* TlBiMo2O8 [I222]: G0W0 with spin-orbit coupling calculated energy gap 3.9 eV
* stephanite (Ag5S4Sb): hybrid DFT (HSE06) calculated minimum direct band gap 1.60 eV, calculated E_g^SOC 1.53 eV, calculated density 5.96 g/cm3, energy relative to the most stable decomposition products 14 meV atom⁻¹ [experiment: band gap 1.6 eV (stephanite), density 6.25 g/cm³ (stephanite, orthorhombic)]
* CdSb2Br2 [R-3m], no spin: rev-vdW-DF2 enthalpy of formation -0.5 eV per atom
* cubic double perovskite barium yttrium niobate: hybrid DFT (HSE06) calculated energy gap 4.5 eV [experiment: band gap 3.8 eV (powder, diffuse reflectance)]